First-principles data

crystal, space group, case, measured, theory, remark, result
tetragonal Mn4WNb5(101) surface, "P4/mmm, No. 123", 12.0 Å film, -, DFT (PBEsol), -, mean distance to the closest neighbouring atom 2.616 Å; height difference between the highest and lowest nuclei in the film 11.25 Å; smallest interatomic separation 2.556 Å
L12 Rh3Ta, -, -, volume 14.38 Å³/atom (diffraction), DFT (r2SCAN), -, V/N 14.5 Å³ per atom
monoclinic Ta2PtS6, "C2/m, No. 12", "bromine on the sulfur site (Br_S) (site 2 of 3), 1 in 18", -, MACE-MPA-0 (machine-learned potential), doubtful: it includes the strain energy of another functional's geometry, substitution energy E_sub 0.32 eV
PtHf3S8, -, 2D sheet, -, optPBE-vdW, -, ionization energy 6.46 eV